DFT results

Calculations on Zr2Ge2N5 (P-3m1) with r²SCAN yield a net magnetization of 0.00 μ_B/atom.

As measured, Bi2O3 (P-421c) has a volume of 16.91 Å³/atom (diffraction). With GGA-PBE, we obtain for Bi2O3 (Fd-3m) a mean atomic volume of 19.0 Å³ per atom.